Calculated properties

Al2B4P3N3 [C2] was studied in DFT (PBEsol), where its volume equals 10 Å³/atom.

A neutral Sb-on-Al antisite (next to 3 As and 1 Sb) in Al2AsSb [R3m] (28-atom cell, from the pure elements) was studied in DFT (LDA) (remark: doubtful: it includes the strain energy of another functional's geometry), where its defect formation energy equals 1.6 eV.

A neutral Al-on-In antisite (site 3 of 4) in In4AlAsP4 [Cm] (30-atom cell, from the pure elements) was studied in SCAN (remark: doubtful: it includes the strain energy of another functional's geometry), where its defect formation energy equals -0.7 eV.

In experiments on SiO2 (α-quartz, P3121), the formation enthalpy is -911 kJ/mol (298 K). β-quartz silica was studied in DFT (PBE), where its energy of formation equals -2.8 eV/atom.

As measured, bulk NbC (Fm-3m) has a band gap of 0 eV (a metal, no gap). The (110) surface of rock-salt NbC [Fm-3m] (7.9 Å film) was studied in DFT (PBE), where its computed band gap equals 0.0 eV.

Within HSE06@PBE, a neutral As-on-Sb antisite (site 1 of 2) in Ga5P2AsSb2 [Cm] (30-atom cell) is found to have a computed widest gap near the Fermi level of 1.243 eV and a computed gap between filled and empty levels of 1.243 eV.

Within DFT (r2SCAN), a C-for-Ge substitution (site 4 of 4) in Ge2STe [Cm] (1 in 16) is found to have a computed widest gap near the Fermi level of 0.438 eV and a computed gap between filled and empty levels of 0.438 eV.

Al2Sc3YN6 [Pmm2] was studied in DFT (PBEsol), where its density equals 4.596 g/cm³, its mean distance to the nearest neighbour equals 2.138 Å, its lattice constant a equals 3.100 Å, its lattice constant b equals 4.529 Å, its lattice constant c equals 9.310 Å and its mean distance from Al to its 6 nearest neighbours equals 2.161 Å.

Within PBE+D3(BJ), Bi4S3Te3 [Cm] is found to have a volume of 29 Å³/atom.

The (010) face of AlY3O6 [Cm] (6.9 Å film) was studied in PET-OMAD-S (machine-learned potential), where its surface energy equals 0.8 J/m2.

Within DFT (LDA), CrPS4 [C2/m] is found to have a mean electron mass of 1.24 m_e.

Within WC, a thin film exposing the (0001) face of nickel (Ni) (about 8 Å thick, with Cu for the outermost Ni) is found to have a density of states within about 0.2 eV of the Fermi level of 1.127 states/eV per atom, a spin polarisation near the Fermi level of -66.20 % and a largest spin moment on one atom of 0.527 μB.